Computed values

TaPt2 in Immm
functional: r²SCAN-L
volume: 16.1 Å³/atom
experiment: TaPt2 (Cmcm): volume 15.90 Å³/atom (diffraction)

SrCd₂SnSi in I4mm
functional: DFT-HSE06
volume: 25.6 Å³/atom

Ga₃AlAs₂N₂ in P3m1
functional: DFT (LDA)
density of states within about 0.2 eV of the Fermi level: 0.092 states/eV per atom

MoGeO₂ in R3̄m, -1% uniaxial strain along [11-20]
functional: DFT-r2SCAN
lowest optical phonon at the zone centre (negative if imaginary): 81.04 cm⁻¹